Calculated properties

Q: What does PBE give for ordered Hf0.75Ti0.25O2 in No. 65 (remark: doubtful)?
A: The harmonic average of the effective mass of holes over crystal directions is 0.680 m0.

Q: What does LDA give for trigonal Te (under 1.5 GPa pressure)?
A: The lowest optical-branch frequency at the BZ center (negative for an imaginary mode) is 79.24 cm^-1.

As measured, CdS (P63mc) has a C33 of 94.4 GPa, a C44 of 15.04 GPa (wurtzite), a Poisson's ratio of 0.38 (hexagonal, polycrystal, 293 K), a longitudinal speed of sound of 4500 m/s, or 4.5 km/s (hexagonal, point group 6mm, single crystal, extensional mode), a transverse speed of sound of 1800 m/s (hexagonal, class 6mm, piezoelectrically stiffened shear mode v4D) and a Debye temperature of 219 K (wurtzite, 0 K).
Task: estimate the PBEsol result for wurtzite CdS in P63mc.
Answer: elastic stiffness coefficient c33 95.71 GPa, elastic stiffness coefficient c44 15.01 GPa, Poisson's ratio ν_H in the Hill approximation 0.371, isotropic aggregate V_P 4.188 km/s, transverse wave speed c_T in a polycrystalline solid 1.893 km/s and elastic-constant Debye temperature T_D 217.9 K

Task: estimate the PBE result for RhCuAl4 in No. 123.
Answer: average volume per atom 17 Å³/atom